formula; space group; system; method; remark; result; experiment
LiPtH; P4/mmm; element: H; r2SCAN, harmonic; -; "softest optical mode frequency at the Γ point (r2SCAN, negative for an unstable mode) 333 cm-1; ω_max(Γ) (r2SCAN, no LO-TO splitting) 1400 cm-1; lowest wavenumber of the cell-doubling phonons calculated with r2SCAN (negative if imaginary) 75 cm-1; phonon ω_min (r2SCAN, negative if imaginary, else 0) 0 cm-1; highest frequency in the r²SCAN phonon dispersion 1570 cm-1; avg. phonon freq. (DFT, r2SCAN) 491 cm-1"; -
HfTe; P6̄m2, #187; element: Te; r2SCAN+rVV10, harmonic; -; "softest optical mode frequency at the Γ point (r2SCAN, negative for an unstable mode) 181 cm-1; ω_max(Γ) (r2SCAN, no LO-TO splitting) 181 cm-1; lowest wavenumber of the cell-doubling phonons calculated with r2SCAN (negative if imaginary) 68 cm-1; phonon ω_min (r2SCAN, negative if imaginary, else 0) 0 cm-1; highest frequency in the r²SCAN phonon dispersion 198 cm-1; avg. phonon freq. (DFT, r2SCAN) 135 cm-1"; -
MoReO6; Fm-3m; -; r2SCAN, harmonic; -; "softest optical mode frequency at the Γ point (r2SCAN, negative for an unstable mode) 32 cm-1; ω_max(Γ) (r2SCAN, no LO-TO splitting) 1018 cm-1; lowest wavenumber of the cell-doubling phonons calculated with r2SCAN (negative if imaginary) -92 cm-1; phonon ω_min (r2SCAN, negative if imaginary, else 0) -92 cm-1; highest frequency in the r²SCAN phonon dispersion 1018 cm-1; frequency of the octahedral tilting phonon from r2SCAN (imaginary values given as negative) 32 cm-1"; -
BaLa₂PtO₅; P4/mbm, #127; element: Ba; r2SCAN, harmonic; -; "softest optical mode frequency at the Γ point (r2SCAN, negative for an unstable mode) 72 cm-1; ω_max(Γ) (r2SCAN, no LO-TO splitting) 692 cm-1; lowest wavenumber of the cell-doubling phonons calculated with r2SCAN (negative if imaginary) 51 cm-1; phonon ω_min (r2SCAN, negative if imaginary, else 0) 0 cm-1; highest frequency in the r²SCAN phonon dispersion 693 cm-1; avg. phonon freq. (DFT, r2SCAN) 255 cm-1"; -
RbAgAu₂Se₂; C2/m, #12; element: Rb; r2SCAN+rVV10, harmonic; -; "softest optical mode frequency at the Γ point (r2SCAN, negative for an unstable mode) 43 cm-1; ω_max(Γ) (r2SCAN, no LO-TO splitting) 252 cm-1; lowest wavenumber of the cell-doubling phonons calculated with r2SCAN (negative if imaginary) 23 cm-1; phonon ω_min (r2SCAN, negative if imaginary, else 0) 0 cm-1; highest frequency in the r²SCAN phonon dispersion 258 cm-1; avg. phonon freq. (DFT, r2SCAN) 101 cm-1"; -
half-Heusler LiCdP; F-43m; -; r2SCAN, harmonic; -; "softest optical mode frequency at the Γ point (r2SCAN, negative for an unstable mode) 207 cm-1; ω_max(Γ) (r2SCAN, no LO-TO splitting) 292 cm-1; lowest wavenumber of the cell-doubling phonons calculated with r2SCAN (negative if imaginary) 68 cm-1; phonon ω_min (r2SCAN, negative if imaginary, else 0) 0 cm-1; highest phonon frequency calculated with r²SCAN 352 cm-1; avg. phonon freq. (DFT, r2SCAN) 211 cm-1"; -
iron monosilicide (FeSi); Pm3̄m, #221; -; r2SCAN, harmonic; -; "softest optical mode frequency at the Γ point (r2SCAN, negative for an unstable mode) 335 cm-1; ω_max(Γ) (r2SCAN, no LO-TO splitting) 335 cm-1; lowest wavenumber of the cell-doubling phonons calculated with r2SCAN (negative if imaginary) 197 cm-1; phonon ω_min (r2SCAN, negative if imaginary, else 0) 0 cm-1; highest frequency in the r²SCAN phonon dispersion 514 cm-1; avg. phonon freq. (DFT, r2SCAN) 313 cm-1"; FeSi (cubic B20, P213): highest zone-centre phonon 436 cm⁻¹ (Raman scattering)
rock-salt NbC; Fm-3m; at: L; r2SCAN, harmonic; -; "softest optical mode frequency at the Γ point (r2SCAN, negative for an unstable mode) 512 cm-1; ω_max(Γ) (r2SCAN, no LO-TO splitting) 512 cm-1; lowest wavenumber of the cell-doubling phonons calculated with r2SCAN (negative if imaginary) 87 cm-1; phonon ω_min (r2SCAN, negative if imaginary, else 0) 0 cm-1; highest frequency in the r²SCAN phonon dispersion 649 cm-1; avg. phonon freq. (DFT, r2SCAN) 376 cm-1"; zone-centre TO phonon 17 THz (zone-centre optical mode, TO and LO not distinguished)
Sr₂LaN₂; P3̄m1, #164; -; r2SCAN+rVV10, harmonic; -; "softest optical mode frequency at the Γ point (r2SCAN, negative for an unstable mode) -13 cm-1; ω_max(Γ) (r2SCAN, no LO-TO splitting) 468 cm-1; lowest wavenumber of the cell-doubling phonons calculated with r2SCAN (negative if imaginary) -12 cm-1; phonon ω_min (r2SCAN, negative if imaginary, else 0) -13 cm-1; highest frequency in the r²SCAN phonon dispersion 468 cm-1"; -
ZnGa₂GeN₄; Pmn2₁, #31; element: Ge; r2SCAN+rVV10, harmonic; -; "softest optical mode frequency at the Γ point (r2SCAN, negative for an unstable mode) 133 cm-1; ω_max(Γ) (r2SCAN, no LO-TO splitting) 758 cm-1; lowest wavenumber of the cell-doubling phonons calculated with r2SCAN (negative if imaginary) 99 cm-1; phonon ω_min (r2SCAN, negative if imaginary, else 0) 0 cm-1; highest frequency in the r²SCAN phonon dispersion 798 cm-1; avg. phonon freq. (DFT, r2SCAN) 422 cm-1"; -
CaBC₅; Amm2, #38; -; r2SCAN, harmonic; -; "softest optical mode frequency at the Γ point (r2SCAN, negative for an unstable mode) 143 cm-1; ω_max(Γ) (r2SCAN, no LO-TO splitting) 1397 cm-1; lowest wavenumber of the cell-doubling phonons calculated with r2SCAN (negative if imaginary) -12 cm-1; highest frequency in the r²SCAN phonon dispersion 1398 cm-1"; -
Cu₂CdGeO₄; C222, #21; element: Cu; r2SCAN, harmonic; relaxed again to a b axis 10% shorter than its try's; "softest optical mode frequency at the Γ point (r2SCAN, negative for an unstable mode) 48 cm-1; ω_max(Γ) (r2SCAN, no LO-TO splitting) 785 cm-1; lowest wavenumber of the cell-doubling phonons calculated with r2SCAN (negative if imaginary) 22 cm-1; phonon ω_min (r2SCAN, negative if imaginary, else 0) 0 cm-1; highest frequency in the r²SCAN phonon dispersion 821 cm-1; avg. phonon freq. (DFT, r2SCAN) 324 cm-1"; -
Co₂(CN₂)₃; R3̄c, #167; -; r2SCAN, harmonic; -; "softest optical mode frequency at the Γ point (r2SCAN, negative for an unstable mode) 93 cm-1; ω_max(Γ) (r2SCAN, no LO-TO splitting) 2099 cm-1; lowest wavenumber of the cell-doubling phonons calculated with r2SCAN (negative if imaginary) 63 cm-1; phonon ω_min (r2SCAN, negative if imaginary, else 0) 0 cm-1; highest frequency in the r²SCAN phonon dispersion 2099 cm-1; avg. phonon freq. (DFT, r2SCAN) 650 cm-1"; -
Li₂CdBr₄; Pmn2₁, #31; -; r2SCAN+rVV10, harmonic; -; "softest optical mode frequency at the Γ point (r2SCAN, negative for an unstable mode) 32 cm-1; ω_max(Γ) (r2SCAN, no LO-TO splitting) 350 cm-1; lowest wavenumber of the cell-doubling phonons calculated with r2SCAN (negative if imaginary) 22 cm-1; phonon ω_min (r2SCAN, negative if imaginary, else 0) 0 cm-1; highest frequency in the r²SCAN phonon dispersion 374 cm-1; avg. phonon freq. (DFT, r2SCAN) 156 cm-1"; -
SbIO₆; R3̄, #148; element: Sb; r2SCAN+rVV10, harmonic; -; "softest optical mode frequency at the Γ point (r2SCAN, negative for an unstable mode) 219 cm-1; ω_max(Γ) (r2SCAN, no LO-TO splitting) 832 cm-1; lowest wavenumber of the cell-doubling phonons calculated with r2SCAN (negative if imaginary) 93 cm-1; phonon ω_min (r2SCAN, negative if imaginary, else 0) 0 cm-1; highest frequency in the r²SCAN phonon dispersion 864 cm-1; avg. phonon freq. (DFT, r2SCAN) 420 cm-1"; -
BaAc₂PtO₅; P4/mbm, #127; element: Ba; r2SCAN, harmonic; -; "softest optical mode frequency at the Γ point (r2SCAN, negative for an unstable mode) 55 cm-1; ω_max(Γ) (r2SCAN, no LO-TO splitting) 673 cm-1; lowest wavenumber of the cell-doubling phonons calculated with r2SCAN (negative if imaginary) 23 cm-1; phonon ω_min (r2SCAN, negative if imaginary, else 0) 0 cm-1; highest frequency in the r²SCAN phonon dispersion 674 cm-1; avg. phonon freq. (DFT, r2SCAN) 242 cm-1"; -
trinickel boride (Ni₃B); Pnma, #62; -; r2SCAN, harmonic; -; "softest optical mode frequency at the Γ point (r2SCAN, negative for an unstable mode) 115 cm-1; ω_max(Γ) (r2SCAN, no LO-TO splitting) 654 cm-1; lowest wavenumber of the cell-doubling phonons calculated with r2SCAN (negative if imaginary) 76 cm-1; phonon ω_min (r2SCAN, negative if imaginary, else 0) 0 cm-1; highest frequency in the r²SCAN phonon dispersion 654 cm-1; avg. phonon freq. (DFT, r2SCAN) 288 cm-1"; -
K3SbS4; I-43m; -; r2SCAN+rVV10, harmonic; -; "softest optical mode frequency at the Γ point (r2SCAN, negative for an unstable mode) 70 cm-1; ω_max(Γ) (r2SCAN, no LO-TO splitting) 357 cm-1; lowest wavenumber of the cell-doubling phonons calculated with r2SCAN (negative if imaginary) -39 cm-1; phonon ω_min (r2SCAN, negative if imaginary, else 0) -39 cm-1; highest frequency in the r²SCAN phonon dispersion 378 cm-1"; K3SbS4 (Cmc21): highest zone-centre phonon 390 cm⁻¹ (powder, Raman)
CsCl-type LiPd; Pm3̄m, #221; -; r2SCAN, harmonic; -; "softest optical mode frequency at the Γ point (r2SCAN, negative for an unstable mode) 376 cm-1; ω_max(Γ) (r2SCAN, no LO-TO splitting) 376 cm-1; lowest wavenumber of the cell-doubling phonons calculated with r2SCAN (negative if imaginary) 84 cm-1; phonon ω_min (r2SCAN, negative if imaginary, else 0) 0 cm-1; highest frequency in the r²SCAN phonon dispersion 446 cm-1; avg. phonon freq. (DFT, r2SCAN) 243 cm-1"; -
BaCu₂As₄; I4/mmm, #139; element: Ba; r2SCAN, harmonic; -; "softest optical mode frequency at the Γ point (r2SCAN, negative for an unstable mode) 46 cm-1; ω_max(Γ) (r2SCAN, no LO-TO splitting) 262 cm-1; lowest wavenumber of the cell-doubling phonons calculated with r2SCAN (negative if imaginary) 20 cm-1; phonon ω_min (r2SCAN, negative if imaginary, else 0) 0 cm-1; highest frequency in the r²SCAN phonon dispersion 262 cm-1; avg. phonon freq. (DFT, r2SCAN) 130 cm-1"; -
B2 HoHg; -; -; r2SCAN, harmonic; -; "softest optical mode frequency at the Γ point (r2SCAN, negative for an unstable mode) 81 cm-1; ω_max(Γ) (r2SCAN, no LO-TO splitting) 81 cm-1; lowest wavenumber of the cell-doubling phonons calculated with r2SCAN (negative if imaginary) 31 cm-1; phonon ω_min (r2SCAN, negative if imaginary, else 0) 0 cm-1; highest frequency in the r²SCAN phonon dispersion 118 cm-1; avg. phonon freq. (DFT, r2SCAN) 69 cm-1"; -
ThIrSi; P6₃/mmc, #194; -; r2SCAN, harmonic; -; "softest optical mode frequency at the Γ point (r2SCAN, negative for an unstable mode) 64 cm-1; ω_max(Γ) (r2SCAN, no LO-TO splitting) 339 cm-1; lowest wavenumber of the cell-doubling phonons calculated with r2SCAN (negative if imaginary) 27 cm-1; phonon ω_min (r2SCAN, negative if imaginary, else 0) 0 cm-1; highest frequency in the r²SCAN phonon dispersion 358 cm-1; avg. phonon freq. (DFT, r2SCAN) 147 cm-1"; -
KTaTe₂; R3m, #160; element: Te; r2SCAN+rVV10, harmonic; -; "softest optical mode frequency at the Γ point (r2SCAN, negative for an unstable mode) 96 cm-1; ω_max(Γ) (r2SCAN, no LO-TO splitting) 217 cm-1; lowest wavenumber of the cell-doubling phonons calculated with r2SCAN (negative if imaginary) 28 cm-1; phonon ω_min (r2SCAN, negative if imaginary, else 0) 0 cm-1; highest frequency in the r²SCAN phonon dispersion 219 cm-1; avg. phonon freq. (DFT, r2SCAN) 129 cm-1"; -
Hf₂TcIn; P4/mmm, #123; -; r2SCAN, harmonic; -; "softest optical mode frequency at the Γ point (r2SCAN, negative for an unstable mode) 92 cm-1; ω_max(Γ) (r2SCAN, no LO-TO splitting) 176 cm-1; lowest wavenumber of the cell-doubling phonons calculated with r2SCAN (negative if imaginary) 54 cm-1; phonon ω_min (r2SCAN, negative if imaginary, else 0) 0 cm-1; highest frequency in the r²SCAN phonon dispersion 227 cm-1; avg. phonon freq. (DFT, r2SCAN) 136 cm-1"; -
Zn2(Se2O4)(SeO3); P1; -; r2SCAN+rVV10, harmonic; -; "softest optical mode frequency at the Γ point (r2SCAN, negative for an unstable mode) 58 cm-1; ω_max(Γ) (r2SCAN, no LO-TO splitting) 835 cm-1; lowest wavenumber of the cell-doubling phonons calculated with r2SCAN (negative if imaginary) 26 cm-1; phonon ω_min (r2SCAN, negative if imaginary, else 0) 0 cm-1; highest frequency in the r²SCAN phonon dispersion 860 cm-1; avg. phonon freq. (DFT, r2SCAN) 335 cm-1"; -
SrIn4; I4/mmm; element: Sr; r2SCAN, harmonic; -; "softest optical mode frequency at the Γ point (r2SCAN, negative for an unstable mode) -21 cm-1; ω_max(Γ) (r2SCAN, no LO-TO splitting) 178 cm-1; lowest wavenumber of the cell-doubling phonons calculated with r2SCAN (negative if imaginary) 10 cm-1; phonon ω_min (r2SCAN, negative if imaginary, else 0) -21 cm-1; highest frequency in the r²SCAN phonon dispersion 183 cm-1"; -
RuRhSb₂; Pmc2₁, #26; element: Sb; r2SCAN, harmonic; -; "softest optical mode frequency at the Γ point (r2SCAN, negative for an unstable mode) 86 cm-1; ω_max(Γ) (r2SCAN, no LO-TO splitting) 252 cm-1; lowest wavenumber of the cell-doubling phonons calculated with r2SCAN (negative if imaginary) 61 cm-1; phonon ω_min (r2SCAN, negative if imaginary, else 0) 0 cm-1; highest frequency in the r²SCAN phonon dispersion 254 cm-1; avg. phonon freq. (DFT, r2SCAN) 156 cm-1"; -
holmium manganite (HoMnO₃); Pnma, #62; element: O; harmonic phonons (r2SCAN, with PBEsol+U's Born charges); -; "softest optical mode frequency at the Γ point (r2SCAN, negative for an unstable mode) 80 cm-1; ω_max(Γ) (r2SCAN, no LO-TO splitting) 640 cm-1; lowest wavenumber of the cell-doubling phonons calculated with r2SCAN (negative if imaginary) 70 cm-1; phonon ω_min (r2SCAN, negative if imaginary, else 0) 0 cm-1; highest frequency in the r²SCAN phonon dispersion 684 cm-1; avg. phonon freq. (DFT, r2SCAN) 335 cm-1"; highest zone-centre phonon 615 cm⁻¹ (powder, polarized micro-Raman at room temperature)
lithium borofluoride (LiBF₄); I4₁/amd, #141; -; r2SCAN, harmonic; -; "softest optical mode frequency at the Γ point (r2SCAN, negative for an unstable mode) 62 cm-1; ω_max(Γ) (r2SCAN, no LO-TO splitting) 1093 cm-1; lowest wavenumber of the cell-doubling phonons calculated with r2SCAN (negative if imaginary) 53 cm-1; phonon ω_min (r2SCAN, negative if imaginary, else 0) 0 cm-1; highest frequency in the r²SCAN phonon dispersion 1215 cm-1; avg. phonon freq. (DFT, r2SCAN) 424 cm-1"; -
LaIr₂Ge₂; I4/mmm, #139; element: Ge; r2SCAN, harmonic; -; "softest optical mode frequency at the Γ point (r2SCAN, negative for an unstable mode) 104 cm-1; ω_max(Γ) (r2SCAN, no LO-TO splitting) 257 cm-1; lowest wavenumber of the cell-doubling phonons calculated with r2SCAN (negative if imaginary) 64 cm-1; phonon ω_min (r2SCAN, negative if imaginary, else 0) 0 cm-1; highest frequency in the r²SCAN phonon dispersion 257 cm-1; avg. phonon freq. (DFT, r2SCAN) 152 cm-1"; -
Sc₂HfZrN₄; P4/mmm, #123; -; r2SCAN, harmonic; -; "softest optical mode frequency at the Γ point (r2SCAN, negative for an unstable mode) 173 cm-1; ω_max(Γ) (r2SCAN, no LO-TO splitting) 520 cm-1; lowest wavenumber of the cell-doubling phonons calculated with r2SCAN (negative if imaginary) 123 cm-1; phonon ω_min (r2SCAN, negative if imaginary, else 0) 0 cm-1; highest frequency in the r²SCAN phonon dispersion 599 cm-1; avg. phonon freq. (DFT, r2SCAN) 361 cm-1"; -
CsRb₂Ag₃Bi₂; R3m, #160; element: Rb; r2SCAN, harmonic; -; "softest optical mode frequency at the Γ point (r2SCAN, negative for an unstable mode) 23 cm-1; ω_max(Γ) (r2SCAN, no LO-TO splitting) 169 cm-1; lowest wavenumber of the cell-doubling phonons calculated with r2SCAN (negative if imaginary) 14 cm-1; phonon ω_min (r2SCAN, negative if imaginary, else 0) 0 cm-1; highest frequency in the r²SCAN phonon dispersion 173 cm-1; avg. phonon freq. (DFT, r2SCAN) 66 cm-1"; -